DFT results

monoclinic lithium metatitanate, +2% biaxial strain in the (100) plane
functional: GGA-PBE
atomic volume: 9.3 Å³ per atom
measured: unstrained Li2TiO3 (C2/c): volume = 8.86 Å³/atom (diffraction)

LiNbO2S [Cc], +0.75% biaxial strain in the (001) plane
functional: GGA-PBEsol
calculated energy gap: 0.66 eV